Computed values

With DFT (r2SCAN), we obtain for Fe$_3$Co$_2$ (R-3m, no. 166) a volume of 11.5 Å³ per atom.
With r2SCAN+U, we obtain for CsV$_3$O$_6$(SeO$_3$)$_2$ (P6$_3$, no. 173) a volume of 14.3 Å³ per atom. Measurements on CsV3O6(SeO3)2 (P63) find a volume of 14.33 Å³/atom (298 K, diffraction).
With r2SCAN+rVV10, we obtain for SrZnSnSe4 (Ama2) a volume of 28.0 Å³ per atom.
With DFT (r2SCAN), we obtain for K$_3$Ag(SCN)$_4$ (P2$_1$/c, no. 14) a volume of 21.9 Å³ per atom. Measurements on it find a volume of 21.78 Å³/atom (293 K, diffraction).
Calculations on ZrVO4 (P2/c) with r2SCAN+U yield a volume of 10.4 Å³ per atom.
Calculations on NiAl$_2$ (Fm-3m, no. 225) with DFT (r2SCAN) yield a volume of 14.9 Å³ per atom.
With optB86b-vdW, we obtain for Y$_2$C electride a volume of 22.5 Å³ per atom. Experiment gives it a volume of 22.71 Å³/atom (diffraction).
With DFT (r2SCAN), we obtain for ordered BeTe$_{0.6}$Se$_{0.4}$ (I-4m2, no. 119) a volume of 20.4 Å³ per atom.
With hybrid DFT (HSE06), we obtain for Ba$_3$In$_2$O$_5$F$_2$ (I4/mmm, no. 139) a volume of 16.7 Å³ per atom.
With DFT (r2SCAN), we obtain for Hf4CoPt (I422) a volume of 19.0 Å³ per atom.
Calculations on La$_4$ZnTe$_3$ (Cmmm, no. 65) with DFT (r2SCAN) yield a volume of 33.6 Å³ per atom.
With r2SCAN+rVV10, we obtain for SrGa$_2$Se$_2$S$_2$ (Cccm, no. 66) a volume of 25.1 Å³ per atom.
Calculations on Cs$_2$PdCl$_6$ (Fm-3m, no. 225) with r2SCAN+rVV10 yield a volume of 28.8 Å³ per atom.
Calculations on InAl(BO$_3$)$_2$ (R-3, no. 148) with HSEsol yield a volume of 8.9 Å³ per atom.
With r2SCAN+rVV10, we obtain for La3GdO (Pm-3m) a volume of 27.7 Å³ per atom.
With DFT (r2SCAN), we obtain for YPd2Si (Pnma) a volume of 17.5 Å³ per atom.
With r2SCAN+U, we obtain for Cu$_3$InO$_6$ (Cmmm, no. 65) a volume of 10.4 Å³ per atom.
Calculations on La$_2$Mg$_3$Al (R-3m, no. 166) with DFT (r2SCAN) yield a volume of 26.4 Å³ per atom.
Calculations on Sc$_2$Mg$_2$Co (I4/mmm, no. 139) with r2SCAN+rVV10 yield a volume of 20.0 Å³ per atom.
Calculations on ordered In$_{0.25}$Al$_{0.75}$N (Cm, no. 8) with DFT (r2SCAN) yield a volume of 11.6 Å³ per atom.
Calculations on Mg$_2$MnF$_6$ (P-31m, no. 162) with r2SCAN+U+rVV10 yield a volume of 11.4 Å³ per atom.
With DFT (r2SCAN), we obtain for Ni5O4(AsO4)2 (C2/m) a volume of 10.5 Å³ per atom.
Calculations on SrYCuTe3 (Cmcm) with r2SCAN+rVV10 yield a volume of 29.4 Å³ per atom.
Calculations on calcium ferrite-type CaAl$_2$O$_4$ (Pnma, no. 62) with DFT (r2SCAN) yield a volume of 9.4 Å³ per atom. Experiment gives CaAl2O4 (P21/c) a volume of 12.76 Å³/atom (diffraction).